Calculations on a neutral interstitial H atom in Mg3MoO6 [No. 148] (40-atom host supercell) with HSE06 hybrid DFT (remark: doubtful: differences from other cells or methods may come from unequal k-meshes, smearings or other settings) yield a highest spin moment of any atom of 0.588 μ_B.
With AM05, we obtain for a N-for-O substitution (6-fold site) in ClLaNb2O7Rb2 [No. 123] (7.14% N substitution) (remark: doubtful: differences from other cells or methods may come from unequal k-meshes, smearings or other settings) a highest spin moment of any atom of 0.536 μ_B.
With mBEEF, we obtain for a sheet of F2NpO2 [No. 166] (thickness 1 layer) a highest spin moment of any atom of 1.081 μ_B.
With HSEsol, we obtain for Br substituting for O (4-fold site) in Ba4Ta2O9 [P63/m] (1 in 18) (remark: doubtful: differences from other cells or methods may come from unequal k-meshes, smearings or other settings) a highest spin moment of any atom of 0.290 μ_B.
Calculations on BiCl6CsMn [No. 149] with r2SCAN meta-GGA yield a highest spin moment of any atom of 4.578 μ_B.
With HSE12, we obtain for the (10-11) O12Ti6W surface [No. 148] (11.3 Å slab) a highest spin moment of any atom of 0.723 μ_B.
Calculations on Ba2CoLa2O12Te2 [No. 148] with r2SCAN meta-GGA yield a highest spin moment of any atom of 2.634 μ_B. When it is measured, the ordered moment is 0.63 μB (for Co, 1.6 K, powder neutron diffraction).
With r2SCAN+rVV10, we obtain for a neutral vacancy on the Ni sublattice (site 2 of 2) in CuNi2O6Te [No. 146] (40-atom host supercell) a highest spin moment of any atom of 1.675 μ_B.
With r2SCAN meta-GGA, we obtain for MnO2S2Sr2Zn [No. 8] a highest spin moment of any atom of 3.906 μ_B.
Calculations on Rb2MnBr4 [I4/mmm] with r2SCAN+rVV10 yield a highest spin moment of any atom of 4.524 μ_B.
With r2SCAN+rVV10, we obtain for C6Mn2N6Ru [No. 162] a highest spin moment of any atom of 4.432 μ_B.
Calculations on CuO3Si [No. 51] with rVV10 (remark: not the ground state) yield a highest spin moment of any atom of 0.665 μ_B.
Calculations on Li2MnI5 [Cm] with r2SCAN meta-GGA yield a highest spin moment of any atom of 4.081 μ_B.
Calculations on the (010) CrLaS3 surface [No. 62] (3.8 Å slab) with r2SCAN meta-GGA yield a highest spin moment of any atom of 2.713 μ_B.
Calculations on BaF12Mn2Sr [No. 166] with SOGGA11 yield a highest spin moment of any atom of 2.669 μ_B.
With PBEsol+SOC, we obtain for the (100) trirutile O6Ta2V surface (7.1 Å slab) (remark: not the ground state) a highest spin moment of any atom of 2.258 μ_B and a largest absolute orbital contribution to an atom's magnetic moment of 0.046 μ_B.